magnesium plumbide (Fm-3m); optB88-vdW; aggregate shear modulus 24.8 GPa; E (polycrystalline average) 60.5 GPa; polycrystalline Poisson's ratio ν 0.220; elastic stiffness c11 63.2 GPa; elastic stiffness c12 22.5 GPa; elastic stiffness c13 22.5 GPa; vs observed: shear modulus 28.4 GPa (Voigt average from measured stiffnesses), Young's modulus 68.2 GPa, Poisson's ratio 0.21, C11 71.7 GPa, C12 22.1 GPa
B33 HfPt (Cmcm); DFT-PBEsol; a-axis length 3.348 Å; b-axis lattice constant 10.246 Å; c 4.271 Å
zincochromite (zinc chromite); r2SCANh; aggregate shear modulus 82.3 GPa; E (polycrystalline average) 218 GPa; polycrystalline Poisson's ratio ν 0.324; elastic stiffness c11 291 GPa; elastic stiffness c12 164 GPa; elastic stiffness c13 164 GPa
scheelite-type barium tungstate; optB86b-vdW; a-axis length 5.628 Å; c 12.670 Å; vs observed: a = 5.64, c = 12.689 Å (tetragonal)
BeSO4 (I-4); r2SCANh; a-axis length 4.492 Å; c 6.899 Å; vs observed: a = 4.49, c = 6.9 Å (diffraction)
MnP-type platinum monogermanide; DFT-PBE; a-axis length 5.820 Å; b-axis lattice constant 3.758 Å; c 6.182 Å; vs observed: a = 5.75, b = 3.72, c = 6.11 Å (powder, X-ray diffraction, on the paper's own axes)
cubic scandium oxide; HSE06+D3; theoretical bandgap energy 5.8 eV; vs observed: band gap 6.3 eV (bixbyite)
LaIr2 (Fd-3m); DFT-PBEsol; formation enthalpy -0.7 eV atom⁻¹
rock-salt LiBr (Fm-3m); optB86b-vdW; formation enthalpy -1.6 eV atom⁻¹; vs observed: formation enthalpy -350 kJ/mol (cubic)
lawrencite (ferrous chloride) (R-3m); vdW-DF3-opt2; cell volume per atom 20 A^3/atom; vs observed: volume 21.91 Å³/atom (diffraction)
tetragonal strontium carbide (I4/mmm); SCAN; a-axis length 4.069 Å; c 6.784 Å; vs observed: a = 4.11, c = 6.68 Å (tetragonal)
Mg48Si34O85(OH)62 (Pm); DFT-HSE06; formation enthalpy -2.4 eV atom⁻¹; vs observed: formation enthalpy -70905 kJ/mol (antigorite, 298 K, natural sample B, slight iron content, drop solution calorimetry)